Calculations on RbSbF6 (#148) with DFT-r2SCAN yield a volume per atom of 16.1 Å^3/atom.
With DFT-r2SCAN, we obtain for Cs2PtHg (#160) a volume per atom of 47.1 Å^3/atom.
With DFT-r2SCAN, we obtain for La2NiCuSn2 (#187) a volume per atom of 24.9 Å^3/atom.
Calculations on TiNiP8 (P-31c) with DFT-r2SCAN yield a volume per atom of 15.2 Å^3/atom.
Calculations on Zn(NO3)2 (#148) with r2SCAN+rVV10 yield a volume per atom of 11.0 Å^3/atom.
With DFT-PBEsol, we obtain for ScTaRu2 (#225) a volume per atom of 15.5 Å^3/atom.
With r2SCAN+rVV10, we obtain for CuGe2P3 (#9) a volume per atom of 18.9 Å^3/atom.
Calculations on K3Au3Sb2 (#166) with DFT-r2SCAN yield a volume per atom of 30.6 Å^3/atom. In experiments on K3Au3Sb2 (R-3m), the volume is 29.83 Å³/atom (diffraction).
Calculations on Si(OH)F3 (#2) with r2SCAN+rVV10 yield a volume per atom of 8.7 Å^3/atom.
Calculations on NiBi6Br (#8) with DFT-r2SCAN yield a volume per atom of 32.7 Å^3/atom.
With DFT-r2SCAN, we obtain for PrNi2Si2 (I4/mmm) a volume per atom of 15.8 Å^3/atom. When it is measured, the volume is 15.77 Å³/atom (diffraction).
With HSE06+D3, we obtain for ZnH(BF4) (#15) a volume per atom of 11.8 Å^3/atom.
Calculations on ThAsPo2 (#63) with r2SCAN+rVV10 yield a volume per atom of 31.0 Å^3/atom.
Calculations on MgCuSb (#216) with r2SCAN+rVV10 yield a volume per atom of 21.5 Å^3/atom. Experiment gives it a volume of 19.55 Å³/atom (diffraction).
Calculations on Hg2SiF6 (#156) with DFT-r2SCAN yield a volume per atom of 17.8 Å^3/atom.
Calculations on NbN (#225) with DFT-r2SCAN yield a volume per atom of 10.7 Å^3/atom. Measurements on NbN (Fm-3m) find a volume of 10.47 Å³/atom (diffraction).